Within PET-MAD-S 1.6 (machine-learned potential), Au2Ag8InSn (space group P-1, triclinic) is found to have an enthalpy of formation of 0.0 eV atom⁻¹.

Within LDA, Ag6ZrSnSe8 (space group Amm2, orthorhombic) (remark: doubtful: it includes the strain energy of another functional's geometry) is found to have an enthalpy of formation of -0.2 eV atom⁻¹.

ScGaAl8N10 (space group Cm, monoclinic) was studied in PBEsol (remark: doubtful: it relaxed to a cell whose proportions differ from the given one's by over 8%), where its enthalpy of formation equals -1.4 eV atom⁻¹.

Fe3Si4 (space group C2/m, monoclinic) was studied in r2SCAN (remark: doubtful: it includes the strain energy of another functional's geometry), where its enthalpy of formation equals 0.0 eV atom⁻¹.

Within rVV10, a freestanding sheet of Hf2STe3 (space group C2/m, monoclinic) (1-layer) is found to have an enthalpy of formation of -0.9 eV atom⁻¹.

Within rVV10, Nb2VS6 (space group Cm, monoclinic) is found to have an enthalpy of formation of -1.1 eV atom⁻¹.

RuCo5Ni4 (space group Pm, monoclinic) was studied in vdW-DF2 (remark: doubtful: it includes the strain energy of another functional's geometry), where its enthalpy of formation equals 0.1 eV atom⁻¹.

Within PBEsol, Sr2PdGe2 (space group C2/m, monoclinic) is found to have an enthalpy of formation of -0.7 eV atom⁻¹.

WS2O (space group P6/mmm, hexagonal) was studied in r2SCAN, where its enthalpy of formation equals -0.8 eV atom⁻¹.

Mg5NbO6 (space group C2/m, monoclinic) was studied in r2SCAN, where its enthalpy of formation equals -2.6 eV atom⁻¹.

NbRhAu (space group I4mm, tetragonal) was studied in mBEEF (remark: doubtful: it includes the strain energy of another functional's geometry), where its enthalpy of formation equals -0.4 eV atom⁻¹.

beryllium diphosphide (BeP2) (space group C2/c, monoclinic) was studied in r²SCAN+rVV10, where its enthalpy of formation equals -0.4 eV atom⁻¹.

Within r²SCAN+D3(BJ), Ba2ZnSi2O7 (space group C2/c, monoclinic) is found to have an enthalpy of formation of -3.0 eV atom⁻¹.

Within HSE06, Nb7Rh6 (space group R-3m) (remark: doubtful: it includes the strain energy of another functional's geometry) is found to have an enthalpy of formation of -0.5 eV atom⁻¹.

Ba2CuO4 (space group I4/mmm, tetragonal) was studied in WC, where its enthalpy of formation equals -1.9 eV atom⁻¹.

Within HSE06, RuPt5 (space group Amm2) (remark: doubtful: it includes the strain energy of another functional's geometry) is found to have an enthalpy of formation of 0.1 eV atom⁻¹.

MoWCo4Ni2 (space group Cmmm, orthorhombic) was studied in mBEEF, where its enthalpy of formation equals 0.1 eV atom⁻¹.

TiNbVIr (space group F-43m, cubic) was studied in PBEsol, where its enthalpy of formation equals -0.5 eV atom⁻¹.

InGaAl3Sb5 (space group Imm2, orthorhombic) was studied in r2SCAN, where its enthalpy of formation equals -0.2 eV atom⁻¹.

Within PET-MAD-S 1.6 (machine-learned potential), CaCu4Zn4 (space group I4/m, tetragonal) is found to have an enthalpy of formation of -0.1 eV atom⁻¹.

Within HSE06, TiCo2Ga3 (space group Cmcm, orthorhombic) is found to have an enthalpy of formation of -0.1 eV atom⁻¹.

Within vdW-DF3-opt1, Hg4ZnSe2Te3 (space group Imm2, orthorhombic) (remark: doubtful: it includes the strain energy of another functional's geometry) is found to have an enthalpy of formation of -0.2 eV atom⁻¹.

orthorhombic platinum monosilicide was studied in HSE06, where its enthalpy of formation equals -0.8 eV atom⁻¹. Experimentally, it has a formation enthalpy of -120 kJ/mol (298.15 K).

vacancy-ordered double perovskite cesium hexabromotellurate(IV) was studied in SevenNet-0 (machine-learned potential), where its enthalpy of formation equals -1.2 eV atom⁻¹.

Within PBEsol, LaRhGa (space group P6_3/mmc, hexagonal) is found to have an enthalpy of formation of -0.7 eV atom⁻¹.

AlGa4NP4 (space group P1, triclinic) was studied in r²SCAN+D4 (remark: doubtful: it includes the strain energy of another functional's geometry), where its enthalpy of formation equals -0.6 eV atom⁻¹.

Within r2SCAN, MgYPt2Si2 (space group P-3m1, trigonal) is found to have an enthalpy of formation of -1.0 eV atom⁻¹.

Within PET-OMat-S (machine-learned potential), YbAl2Ge2 (space group P-3m1, trigonal) (remark: doubtful: it relaxed to a cell whose proportions differ from the given one's by over 8%) is found to have an enthalpy of formation of -0.4 eV atom⁻¹.

Within PET-OMAD-S (machine-learned potential), Ta4GaAlC2 (space group P-6m2, hexagonal) is found to have an enthalpy of formation of -0.6 eV atom⁻¹.

Within BEEF-vdW, Zr5NiZn4 (space group P4/mmm, tetragonal) (remark: doubtful: it includes the strain energy of another functional's geometry) is found to have an enthalpy of formation of -0.3 eV atom⁻¹.

MgZn3C4N8 (space group R-3m) was studied in PBEsol, where its enthalpy of formation equals -0.2 eV atom⁻¹.

Li3AlGa2O6 (space group Cm, monoclinic) was studied in LDA (remark: doubtful: it includes the strain energy of another functional's geometry), where its enthalpy of formation equals -2.4 eV atom⁻¹.